Computed values

| crystal | symmetry | expt. | method | remark | formation energy [eV/atom] |
|---|---|---|---|---|---|
| HfIn3N4 | Pm-3m, #221 | - | SevenNet-l3i5 (machine-learned potential) | - | -0.14 |
| MoReS3Te | P3m1, #156 | - | SevenNet-0 (machine-learned potential) | doubtful: it includes the strain energy of another functional's geometry | -0.40 |
| Zr2CO | P63/mmc, #194 | - | DFT-r2SCAN | - | -1.98 |
| Sr2OCl2 | Cmmm, #65 | - | DFT-PBEsol | - | -2.52 |
| WSnS2Se2 | P-6m2, #187 | - | DFT (LDA) | doubtful: it includes the strain energy of another functional's geometry | -0.39 |
| cubic niobium monocarbide | - | formation enthalpy -141 kJ/mol, or -0.7307 eV/atom | DFT-PBEsol | - | -0.64 |
| TaReS2Se2 | P3m1, #156 | - | PET-OMAD-S (machine-learned potential) | doubtful: it includes the strain energy of another functional's geometry | -0.60 |
| Zr2Nb3N5 | R-3m, #166 | - | DFT-PBE | - | -1.27 |